| Compound | Space group | System | Functional | Remark | Result | experiment |
|---|---|---|---|---|---|---|
| tetragonal Mo1 Ta3 W2 | P4/mmm | - | WC | - | density of states within about 0.2 eV of the Fermi level 0.720 states/eV per atom | - |
| Ge7Si | Cm | +2.25% shear strain between [100] and [010] | MACE-MPA-0 (machine-learned potential) | without LO-TO splitting | highest zone-center phonon 344 cm⁻¹ | - |
| monoclinic Cu2 Hg1 S1 Se1 Si1 Te2 | Cm | [001]–[010] shear strain: +2.4% | HISS | - | calculated band gap 1.34 eV | - |
| rhombohedral Al3 Ga2 In2 N7 | R3m | - | DFT-PBEsol | without LO-TO splitting | highest zone-center phonon 818 cm⁻¹ | - |
| tetragonal Ba1 Bi1 F1 Mg1 | P4/nmm | biaxial ε∥ = -1%, (001) plane | DFT-r2SCAN | - | lattice constant a 4.620 Å; lattice constant c 10.02 Å; density 6.053 g/cm³; mean distance to the nearest neighbour 2.810 Å; shortest distance from F to its first shell of neighbours 2.682 Å; longest distance from F to its first shell of neighbours 2.682 Å | unstrained Ba1 Bi1 F1 Mg1 (LaOAgS-type (1111) tetragonal, P4/nmm): a = 4.636, c = 9.86 Å (293 K, powder XRD) |
| orthorhombic Ru3 Si1 Zn2 | Cmmm | lattice parameters set to Ru3Al2Si values | MS0 | - | density of states within about 0.2 eV of the Fermi level 0.949 states/eV per atom | - |
| rhombohedral Hg4 Pb1 S4 Se1 | R3m | - | PET-OMAD-S (machine-learned potential) | - | formation energy -0.20 eV per atom | - |
| tetragonal Cu2 Hg1 I4 | P-42m | - | GFN1-xTB (tight binding) | doubtful | electron effective mass 0.23 electron masses | - |
| tetragonal Ba1 Cu1 Fe1 O5 Y1 | P4mm | -1% [001] uniaxial strain | DFT-PBEsol | not the ground state | magnetic moment 0.48 μB per atom | - |
| tetragonal Au1 Cu1 Ge2 Sr1 | I-4m2 | biaxial ε∥ = +2.25%, (001) plane | MS-B86bl | - | density of states within about 0.2 eV of the Fermi level 0.323 states/eV per atom; energy relative to the unstrained cell 6.438 meV/atom; mean in-plane stress, positive in tension 2.503 GPa | - |
| YFe2Ge2 | I4/mmm | - | r²SCAN+SOC | - | magnetic moment 0.91 μB per atom | - |
| tetragonal Hf1 O1 Sc2 W1 | P4/mmm | - | DFT-r2SCAN | doubtful | lattice constant c 4.522 Å | - |
| Ag2PbO2 | C2/c | +2.4% biaxial strain in the (010) plane | DFT-r2SCAN | - | static dielectric constant 12.8 | - |
| cubic Bi2 Mg6 N1 P1 | Fm-3m | - | DD-r²SCANH | - | calculated smallest direct gap 1.175 eV | - |
| SnSi4C5 | I-4m2 | - | DFT-PBEsol | - | elastic constant C33 339.6 GPa; elastic constant C44 192.1 GPa; Poisson's ratio (Hill average) 0.195; Vickers hardness (empirical estimate) 23.32 GPa; longitudinal speed of sound in a polycrystal 9.771 km/s; transverse speed of sound in a polycrystal 6.013 km/s | - |
| γ-InSe | - | +3% strain along the [1-100] axis, no transverse cell relaxation | HSE06+D3(BJ) | - | calculated band gap 0.91 eV | unstrained InSe (layered bulk crystal, polytype not specified, R3m): band gap 1.35 eV (optical transmission) |